Simulation summary

We ran r2SCAN meta-GGA on Al1 S2 Tl1 (space group No. 15) and found that its static permittivity that screens a point charge is 28.9.
We ran HSE06 hybrid DFT on La1 N4 Y3 (space group No. 31) and found that its calculated least direct gap is 2.00 eV and its calculated band gap with spin-orbit coupling is 1.93 eV.
When Ba3 Li1 Lu1 N6 Si2 (space group No. 9) is calculated with r²SCANh, the net moment is 0.00 μB per atom.
When an Au4 Cd3 Hg2(1 1 0) slab (space group No. 139) is calculated with RPBE (remark: relaxed again to a volume 9% larger than its try's), the adsorption energy of O by RPBE is 2.03 eV, the adsorption energy of OOH by RPBE is 3.86 eV and the adsorption energy of O less that of OOH by RPBE is -1.83 eV.
When Al1 Au6 Ta2 (space group No. 12) is calculated with r2SCAN meta-GGA, the bulk modulus is 182 GPa.
We ran r2SCAN meta-GGA on O24 Pt1 Ti11 (space group No. 8) and found that its calculated band gap is 2.34 eV.
When Ba4 O5 Rb2 (space group No. 164) is calculated with r²SCAN+rVV10, the bulk modulus is 33 GPa.
When matlockite-type samarium oxychloride is calculated with r2SCAN meta-GGA, the bulk modulus is 86 GPa.
When C2 Ca1 O6 Zn1 (space group No. 118) is calculated with an estimate of Ce³⁺'s light (PBEsol ΔSCF and a learned potential's force constants), the estimated Stokes shift of Ce³⁺ is 0.17 eV and the estimated width of each of Ce³⁺'s two emission bands at 300 K is 185 meV.
We ran r2SCAN meta-GGA on As1 S1 Th1 (space group No. 129) and found that its net moment is 0.00 μB per atom.
When Be1 Ga2 O8 Si2 (space group No. 142) is calculated with r2SCAN meta-GGA, the calculated band gap is 5.20 eV.
When As1 Cr1 Nb10 Te15 V1 (space group No. 6) is calculated with r2SCAN meta-GGA, the energy of formation is -0.51 eV per atom.
When In5 Mg4 (space group No. 65) is calculated with r²SCAN+rVV10, the bulk modulus is 49 GPa.
When CuTaO3 (space group P-1) is calculated with r2SCAN meta-GGA, the volume is 12.8 Å³ per atom.
When Mg5 S4 Se1 (space group No. 166) is calculated with r²SCAN+rVV10, the bulk modulus is 78 GPa.
We ran r2SCAN meta-GGA on an Ac1 Br1 S1(0001) slab (space group No. 166) and found that its surface energy is 0.08 J/m².
We ran r²SCANh on K12 Po1 S29 Ti12 (space group No. 1) and found that its calculated band gap with spin-orbit coupling is 1.47 eV, its density is 2.72 g/cm³ and its energy above competing phases is 53 meV/atom.
We ran r2SCAN meta-GGA on B48 Hf11 Mg11 Na1 Ti1 (space group No. 191) and found that its energy of formation is -0.58 eV per atom.
We ran r2SCAN meta-GGA on Cr1 N18 O6 Zr15 (space group No. 146) and found that its volume is 12.9 Å³ per atom.
When CO2 (solid, Pa-3) is measured, the density is 1557 kg/m³ (198 K). When carbon dioxide (space group No. 64) is calculated with r²SCAN+rVV10, the density is 1.81 g/cm³, the energy above competing phases is 9 meV/atom and the cohesive energy is 5.84 eV/atom.
When O23 Ti12 (space group No. 12) is calculated with GGA-PBEsol, the energy of formation is -3.11 eV per atom.
We ran an estimate of Ce³⁺'s light (PBEsol ΔSCF and a learned potential's force constants, scaled to measurement) on Cs2 F5 Gd1 H1 Na1 (space group No. 38) (site: Gd1) and found that its estimated energy of Ce³⁺'s 5d-4f emission is 2.44 eV.
We ran r2SCAN meta-GGA on a B3 C3 Nd1(1 1 1) slab (space group No. 223) and found that its surface energy is 0.78 J/m².
When normal spinel magnesium orthostannate is calculated with HSE06 hybrid DFT, the calculated band gap with spin-orbit coupling is 3.82 eV and the energy above competing phases is 40 meV/atom.
We ran r2SCAN meta-GGA on Ga1 Ni6 Pt1 (space group No. 225) and found that its density is 11.13 g/cm³, its energy above competing phases is 16 meV/atom, its cohesive energy is 4.71 eV/atom and its states at Fermi level is 0.64 per eV per atom.
When the (010) surface of ThOs2Si (space group Cmcm) is calculated with RPBE (remark: on the Th side of (010), next to Os and Th), the barrier to splitting adsorbed N2 in RPBE is 0.43 eV and the energy of N2's fragments side by side in RPBE is -1.66 eV.
When Cs1 O6 Te1 V1 (space group No. 46) is calculated with r2SCAN meta-GGA, the density is 5.27 g/cm³, the energy above competing phases is -31 meV/atom and the cohesive energy is 4.63 eV/atom.
We ran r2SCAN meta-GGA on a N1 Pt2 Zr2(01-11) slab (space group No. 164) and found that its work function is 3.46 eV.
We ran r2SCAN meta-GGA on Al1 Fe3 Ga2 (space group No. 74) and found that its largest atomic moment is 2.54 μB, its magnetisation is 0.00 T, its size of the spin polarisation at Fermi level is 0.00 % and its lead of parallel spins over the best other order is -8 meV per magnetic atom.
When Mo1 Ni2 P4 W1 (space group No. 187) is calculated with r2SCAN meta-GGA, the net moment is 0.00 μB per atom.
We ran HSE06 hybrid DFT on Cu3 Ga3 Se2 Te4 (space group No. 5) and found that its calculated band gap is 1.31 eV.
When enargite-type copper thiophosphate is calculated with HSE06 hybrid DFT, the energy of formation is -0.40 eV per atom.